{"formula": "cadmium metastannate(001) surface", "sg": "#12", "case": "7.0-Å-thick slab", "xc": "HSE06@PBE", "electron affinity [eV]": 6.20}
{"formula": "GeSiO4", "sg": "Cmmm", "case": "(010) surface, 15.3 Å film", "xc": "PBE", "electron affinity [eV]": 5.33}
{"formula": "cesium triiodide(001) surface", "sg": "#62", "case": "5.2-Å-thick slab", "xc": "HSE06@PBE", "electron affinity [eV]": 3.68}
{"formula": "ordered In0.75Ga0.25S", "case": "2D slab", "xc": "r2SCAN+D4", "remark": "doubtful", "electron affinity [eV]": 4.29}
{"formula": "gamma-triphosphorus pentanitride(100) surface", "case": "3.9-Å-thick slab", "xc": "LAK", "electron affinity [eV]": 4.96}
{"formula": "TiSiC2(11-20) surface", "sg": "#156", "case": "6.5-Å-thick slab", "xc": "PBE", "electron affinity [eV]": 3.41}
{"formula": "ordered Zr0.5Ti0.5O2(100) surface", "sg": "#51", "case": "7.8-Å-thick slab", "xc": "r2SCAN", "electron affinity [eV]": 4.12}
{"formula": "ordered MgS0.8Te0.2(11-20) surface", "sg": "#166", "case": "7.5-Å-thick slab", "xc": "PBEsol", "electron affinity [eV]": 3.59}
{"formula": "beta-Ga2O3", "sg": "C2/m", "case": "(100) surface, 6.0 Å film", "xc": "PBEsol", "electron affinity [eV]": 4.87, "experiment": "electron affinity 4 eV (single crystal, (100) face, photoemission spectroscopy)"}
{"formula": "hexagonal cadmium selenide(10-10) surface", "case": "7.5-Å-thick slab", "xc": "HSE06@PBE", "electron affinity [eV]": 4.08, "experiment": "CdSe (wurtzite, P63mc): electron affinity 4.95 eV (300 K)"}
{"formula": "wurtzite aluminum phosphide(10-10) surface", "sg": "#186", "case": "6.7-Å-thick slab", "xc": "vdW-DF-cx", "electron affinity [eV]": 4.03}
{"formula": "HfZrS4", "sg": "C2/m", "case": "sheet, 1 layer", "xc": "PBE+D3(BJ)", "electron affinity [eV]": 5.25}
{"formula": "MgZn2S2Se(100) surface", "sg": "#119", "case": "4.0-Å-thick slab", "xc": "PBE", "electron affinity [eV]": 3.29}
{"formula": "WSTe", "case": "neutral S-on-Te antisite in a sheet, 36-atom cell", "xc": "PBE", "remark": "doubtful", "electron affinity [eV]": 3.18}
{"formula": "RbPb2AsBr2", "sg": "P-6m2", "case": "(11-20) surface, 8.6 Å film", "xc": "HSEsol", "electron affinity [eV]": 3.24}
{"formula": "In2BrCl", "case": "sheet", "xc": "HSE06@PBE", "remark": "doubtful", "electron affinity [eV]": 2.32}